Computed values

Formula, Space group, Case, experimental value, Method, Remark, Result
dilithium cuprate (Li₂CuO₂), Immm, "neutral Li self-interstitial (Liᵢ), 25-atom cell, μ_i = μ_i(pure element)", -, r²SCAN+D4, doubtful: it includes the strain energy of another functional's geometry, formation energy -0.15 eV
(100) AgLi₃Cl₃Br surface, I4mm, 12.9 Å thick, -, HSE06@PBE, -, electron affinity 2.84 eV
4H-carborundum, P6₃mc, "P at the C position (P_{C}) (site 1 of 2), on 1 of 16 sublattice sites", -, PBE+D3, doubtful: it includes the strain energy of another functional's geometry, substitution energy 2.47 eV
lead monoselenide (PbSe), -, 2D sheet, -, DFT-PBEsol, -, theoretical band gap 1.17 eV
MoOSe, P2₁3, -, -, PW91, "doubtful: the average over energy may be far from the value at the Fermi level itself, and can even change the other way", density of states within about 0.4 eV of the Fermi level 0.838 states/eV per atom
Mg₆S₂Se₃Te, P3m1, "Br at the Se position (Br_{Se}) (site 1 of 3), on 1 of 12 sublattice sites", -, WC, doubtful: it includes the strain energy of another functional's geometry, substitution energy 1.45 eV
(112̄0) ordered LiCl₀.₇₅Br₀.₂₅ surface, R3̄m, 7.4 Å thick, -, PET-OMat-S (machine-learned potential), -, surface energy 0.24 J/m²
barium yttrium tantalate (Ba₂YTaO₆), Fm3̄m, "(110)-oriented surface, 11.9 Å thick", -, revPBE, -, electron affinity 2.61 eV
YGa₃N₄, P4̄3m, "neutral Ga-on-Y antisite defect (Ga_{Y}), 32-atom cell, μ_i = μ_i(pure element)", -, DFT (LDA), doubtful: it includes the strain energy of another functional's geometry, formation energy 1.29 eV
RbTlSnF6, P3m1, "(11-20) surface, 12.4 Å film", -, DFT-r2SCAN, -, electron affinity 2.46 eV
sodium lanthanum oxide (NaLaO₂), I4₁/amd, "(110)-oriented surface, 8.5 Å thick", -, CHGNet 0.3.0 (machine-learned potential), -, surface energy 0.93 J/m²
potassium orthotungstate (K₂WO₄), C2/m, "neutral W vacancy (V_{W}), 28 atoms/cell", -, HSEsol, -, theoretical widest gap near the Fermi level 3.308 eV; theoretical gap between filled and empty levels 3.308 eV; net spin moment of the cell 6 μB; largest spin moment on one atom 1.461 μB
Ga3AlN4, P3m1, "(11-20) surface, 7.9 Å film", -, DFT (LDA), doubtful: it includes the strain energy of another functional's geometry, surface energy 2.15 J/m²
ordered Sn₀.₂₅Si₀.₇₅, P3m1, -, -, DFT-PBEsol, -, formation energy 0.14 eV per atom
GaAl2BAs4, Pm, "neutral Ga vacancy, 32-atom cell, from the pure elements", -, DFT-PBEsol, doubtful: it includes the strain energy of another functional's geometry, formation energy 2.75 eV
marcasite-type ruthenium diantimonide, -, "Bi at the Sb position (Bi_{Sb}), on 1 of 16 sublattice sites", undoped RuSb2 (Pnnm): band gap 0.33 eV (electrical transport), HSEsol, -, theoretical widest gap near the Fermi level 0.447 eV; theoretical gap between filled and empty levels 0.447 eV
Mg₂GeSiN₄, P2₁, "Fe at the Si position (Fe_{Si}), on 1 of 4 sublattice sites", -, r²SCAN+rVV10, doubtful: it includes the strain energy of another functional's geometry, substitution energy 4.89 eV
(112̄0) InAlGaP₃ surface, P3m1, 5.9 Å thick, -, DFT-PBE, doubtful: it includes the strain energy of another functional's geometry, surface energy 0.74 J/m²
B2 ruthenium monoaluminide, -, -, -, r²SCAN+SOC, -, density of states within about 0.4 eV of the Fermi level 0.703 states/eV per atom
LaOBiS2, P4/nmm, "sheet, 1 layer", -, r²SCAN+D3(BJ), doubtful: it includes the strain energy of another functional's geometry, cleavage energy 0.60 J/m²
Pb3S2Se, P-3m1, "(11-20) surface, 4.2 Å film", -, DFT-PBEsol, -, mean distance to the nearest neighbour 2.711 Å; distance between the film's outermost nuclei 2.094 Å; shortest distance between two atoms 2.689 Å
ZnHgMg₂O₄, P4/mmm, "neutral Zn-on-Mg antisite defect (Zn_{Mg}), 32-atom cell, μ_i = μ_i(pure element)", -, DFT-r2SCAN, -, formation energy 2.82 eV
MoAlB MAB phase, Cmcm, "(001) surface, 4.6 Å film", -, DFT-r2SCAN, -, work function 4.37 eV
B27 titanium monosilicide, -, "neutral interstitial B atom (Bᵢ), in the titanium-rich limit, using a cell of 32 atoms", -, PET-OMat-S (machine-learned potential), -, formation energy 1.19 eV